First-principles data

| crystal | symmetry | system | method | remark | calculated E$_{gap}$ [eV] | experiment |
|---|---|---|---|---|---|---|
| InAlS$_{3}$ | R3c | (11-20)-oriented surface, film thickness 12.6 Å | PBE0@PBE | - | 2.73 | - |
| AlGa$_{3}$As$_{3}$P | R3m | - | GW (G0W0 from PBE) | - | 1.70 | - |
| NaBiS$_{2}$ | Fdd2 | - | PBE+D3(BJ) | - | 1.21 | NaBiS2 (alloy, Fm-3m): band gap = 1.4 eV (nanostructure, optical absorption) |
| ScInGaN$_{3}$ | P2$_{1}$/m | - | DFT-PBEsol | - | 1.41 | - |
| β-Si3N4 | P63/m | (0001) surface, 5.9 Å film | HSE06@PBE | - | 3.63 | bulk Si3N4 (amorphous): band gap = 5.0 eV (stoichiometric) |
| MgO | - | (110) thin film, film thickness ~10 Å | DFT-r2SCAN | - | 2.58 | - |
| anti-CdCl2-type Cs2O | R-3m | (11-20) surface, 4.1 Å film | HSEsol | - | 1.67 | bulk Cs2O (R-3m): band gap = 2.0 eV (approximate) |
| Ge$_{5}$Si | Imm2 | (0 1 0)-oriented surface, H-terminated 12.1 Å slab | GLLB-SC | - | 1.29 | - |
| Al$_{3}$InPAs$_{3}$ | Amm2 | - | PW91 | - | 1.36 | - |
| ZrTaC$_{2}$ | P4/mmm | (1 1 0)-oriented surface, film thickness 6.8 Å | DFT-r2SCAN | - | 0.00 | - |
| TaGe$_{2}$ | - | (0001) thin film, roughly 9 Å in thickness, outermost Ge sites occupied by As | DFT-PBEsol | - | 0.00 | - |
| NbSi$_{2}$ | - | (0001) thin film, roughly 13 Å in thickness, outermost Nb sites occupied by Hf | DFT-PBE | - | 0.00 | - |
| Si$_{2}$GeO$_{6}$ | C222 | - | HSE06@PBE | - | 6.40 | - |
| Ba$_{2}$ZrHfO$_{6}$ | Fm-3m | - | HSE06@PBE | - | 5.21 | - |
| GeSiO4 | P21/c | (001) surface, 9.4 Å film | GLLB-SC | - | 5.02 | - |
| ScInSi$_{2}$O$_{7}$ | C2 | - | DFT-PBEsol | - | 3.41 | - |
| Mg3ZnS4 | Cmmm | - | HSE06@PBE | - | 2.27 | - |
| Na$_{2}$MgSeS | I2$_{1}$2$_{1}$2$_{1}$ | - | PBE0 | - | 4.20 | - |
| HfSnSe$_{4}$ | Cm | - | vdW-DF-cx | - | 0.46 | - |
| Ba2ScTaS6 | R-3 | (11-20) surface, 7.1 Å film | DFT-HSE06 | - | 2.34 | - |
| InGa$_{2}$N$_{3}$ | Cm | (0 1 0)-oriented surface, film thickness 5.0 Å | HSE06@PBE | - | 1.53 | - |
| SnSiO$_{4}$ | - | (010) thin film, ~10 Å thick ({110} of the parent tetragonal lattice), outermost O replaced by Se | DFT-PBE | - | 0.00 | - |
| MoIr | P-6m2 | - | PW91 | - | 0.00 | MoIr (Pmma): band gap = 0 eV (a metal, no gap) |
| YCl$_{3}$ | Pm-3m | - | HSE06@PBE | - | 5.58 | - |
| CdAlGaS4 | I-4 | - | HSE03 | - | 3.43 | - |
| HfZrO$_{4}$ | P2$_{1}$/m | (0 1 0)-oriented surface, film thickness 7.2 Å | HSE06@PBE | - | 5.51 | - |
| Cd$_{2}$STe | P3m1 | - | DFT-PBE | doubtful: the gap is so narrow that the bands may be crossed or inverted | 0.05 | - |
| MgHgZn$_{2}$S$_{4}$ | P3m1 | (11-20)-oriented surface, film thickness 3.9 Å | HSE06@PBE | - | 3.48 | - |
| fluorite-type SrCl$_{2}$ | - | (1 1 0)-oriented surface, film thickness 7.3 Å | DFT-PBE | - | 4.39 | bulk SrCl2 (Fm-3m): band gap = 7.5 eV (Cl K and L2) |
| RbBr | - | (001) thin film, roughly 10 Å in thickness, outermost Rb sites occupied by K | DFT-HSE06 | - | 5.40 | - |
| Na$_{2}$LiF$_{3}$ | P-3m1 | (10-10)-oriented surface, film thickness 5.5 Å | DFT-PBE | - | 5.70 | - |
| zinc-blende AlAs | F-43m | - | DFT-HSE06 | - | 2.28 | band gap = 2.16 eV (approximate) |